Simulation summary

TPSS gives TlGeI3 (Cmcm) (remark: doubtful: it includes the strain energy of another functional's geometry) a ΔH_f of -0.53 eV atom⁻¹.

PBE+U predicts that Sr2Ni2Zn5F18 (P-1) has a ΔH_f of -2.88 eV atom⁻¹.

SevenNet-l3i5 (machine-learned potential) predicts that Hg2Zn2S3Se (P3m1) has a ΔH_f of -0.42 eV atom⁻¹.

MACE-MPA-0 (machine-learned potential) predicts that HfZrVN3 (P-3m1) has a ΔH_f of -1.50 eV atom⁻¹.

AM05 predicts that PbZnTe2 (R3m) has a ΔH_f of -0.18 eV atom⁻¹.

optB88-vdW gives NbGe2Sb (P3m1) (remark: doubtful: it includes the strain energy of another functional's geometry) a ΔH_f of 0.30 eV atom⁻¹.

PBE+D3(BJ) gives Mg3SiGe2N6 (P31c) (remark: doubtful: it includes the strain energy of another functional's geometry) a ΔH_f of -0.60 eV atom⁻¹.

PBE gives BiAlO3 (R32) a ΔH_f of -1.84 eV atom⁻¹.

r2SCAN gives GeSiN2O (Cc) a ΔH_f of -1.28 eV atom⁻¹.

PBEsol gives Ti3Ru2Al3 (Pmm2) (remark: doubtful: it includes the strain energy of another functional's geometry) a ΔH_f of -0.47 eV atom⁻¹.

PBE predicts that Na2Li2Ta3NbO12 (R3) (remark: doubtful: it includes the strain energy of another functional's geometry) has a ΔH_f of -2.61 eV atom⁻¹.

PBE+U gives LiHgVF6 (P-31c) a ΔH_f of -2.73 eV atom⁻¹.

PBE gives Zn6SnSe7 (I4/mmm) a ΔH_f of -0.39 eV atom⁻¹.

r2SCAN gives Y2PTe2S (P-3m1) a ΔH_f of -0.96 eV atom⁻¹.

r2SCAN+SOC predicts that SnAu (P6_3/mmc) has a ΔH_f of -0.01 eV atom⁻¹. Experimentally, SnAu (P63/mmc) has a formation enthalpy of -30.5 kJ/mol (at 273 K, by metal solution calorimetry).

r2SCAN gives InVN2Cl2 (Cm) (remark: doubtful: it includes the strain energy of another functional's geometry) a ΔH_f of -0.75 eV atom⁻¹.

MACE-MPA-0+D3(BJ) (machine-learned potential) gives AgScPt3O8 (R3m) a ΔH_f of -1.12 eV atom⁻¹.

PBE gives IrPt3GeSi3 (Pm) (remark: doubtful: it includes the strain energy of another functional's geometry) a ΔH_f of -0.60 eV atom⁻¹.

AM05 gives TiCu (P3m1) (remark: doubtful: it includes the strain energy of another functional's geometry) a ΔH_f of 0.10 eV atom⁻¹. As measured, TiCu (P4/nmm) has a formation enthalpy of -22.2 kJ/mol (powder, calorimetry).

PBEsol gives ordered NiGe0.25Si0.75 (R3) a ΔH_f of -0.42 eV atom⁻¹.

PBEsol predicts that tungsten(VI) sulfide (P4/nmm) (remark: doubtful: it includes the strain energy of another functional's geometry) has a ΔH_f of -0.07 eV atom⁻¹.

rev-vdW-DF2 predicts that ZrSiC2 (P3m1) (remark: doubtful: it includes the strain energy of another functional's geometry) has a ΔH_f of -0.08 eV atom⁻¹.

PET-OMat-S (machine-learned potential) predicts that LiCuCl2 (P3m1) has a ΔH_f of -1.25 eV atom⁻¹.

r2SCAN gives Sb2SeTe2 (C2/m) (remark: doubtful: it includes the strain energy of another functional's geometry) a ΔH_f of -0.10 eV atom⁻¹.

SevenNet-l3i5 (machine-learned potential) gives ordered Ta0.5Nb0.5Co3 (P-6m2) a ΔH_f of -0.23 eV atom⁻¹.

PBE predicts that Cd2MnZnO4 (Cm) has a ΔH_f of -1.17 eV atom⁻¹.

WC predicts that lanthanum orthotantalate (P-4m2) (remark: doubtful: it includes the strain energy of another functional's geometry) has a ΔH_f of -3.04 eV atom⁻¹.

PBE+D3 predicts that MgCdZn2O4 (R3m) (remark: doubtful: it includes the strain energy of another functional's geometry) has a ΔH_f of -1.75 eV atom⁻¹.

MACE-MPA-0 (machine-learned potential) predicts that NaZnHBr2 (Pmmm) has a ΔH_f of -0.85 eV atom⁻¹.

PBE+D3(BJ) predicts that ordered In0.25Ga0.75S (P3m1) has a ΔH_f of -0.67 eV atom⁻¹.

vdW-DF-cx gives NiSnSe (P213) (remark: doubtful: it includes the strain energy of another functional's geometry) a ΔH_f of -0.32 eV atom⁻¹.

PET-MAD-S 1.6 (machine-learned potential) gives ordered Ba0.5Ca0.5F2 (R-3m) a ΔH_f of -4.19 eV atom⁻¹.